r2SCAN+U predicts that orthorhombic MnVO4 (space group Imma) has a volume of 10.6 Å³/atom.
DFT-r2SCAN gives cubic Ra2MnReO6 (space group Fm-3m) a volume of 14.2 Å³/atom.
DFT-r2SCAN gives tetragonal ScMn4Be8 (space group I4/mmm) a volume of 10.3 Å³/atom.
DFT-r2SCAN predicts that monoclinic Mn6Pt9Ga4 (space group C2/m) has a volume of 15.2 Å³/atom.
DFT-r2SCAN predicts that cubic HfCd (space group Pm-3m) has a volume of 20.8 Å³/atom.
DFT-r2SCAN gives tetragonal BaCO3 (space group P4_12_12) a volume of 15.0 Å³/atom. When BaCO3 (Pnma) is measured, the volume is 15.19 Å³/atom (diffraction).
HSEsol gives orthorhombic RbLuHfO4 (space group Pmmn) a volume of 17.5 Å³/atom.
HSEsol gives RaBaTi2Se6 (space group P3m1) a volume of 25.8 Å³/atom.
DFT-PBEsol predicts that orthorhombic AgAuS (space group Pbcm) has a volume of 21.5 Å³/atom.
DFT-r2SCAN predicts that rhombohedral Sr2AsI (space group R-3m) has a volume of 36.2 Å³/atom.
DFT-r2SCAN predicts that rhombohedral Mn2Se3 (space group R-3c) has a volume of 21.1 Å³/atom.
DFT-r2SCAN gives trigonal Be2UN2 (space group P-3m1) a volume of 9.3 Å³/atom.
r2SCAN+rVV10 gives monoclinic CsMnFeTe3 (space group C2/m) a volume of 34.1 Å³/atom.
DFT-r2SCAN gives NaMn2SbTe (space group P4mm) a volume of 29.3 Å³/atom.
r2SCAN+rVV10 predicts that orthorhombic CsRbO (space group Pnma) has a volume of 25.2 Å³/atom.
r2SCAN+rVV10 gives hexagonal Sr3Al2C12 (space group P-6m2) a volume of 13.8 Å³/atom.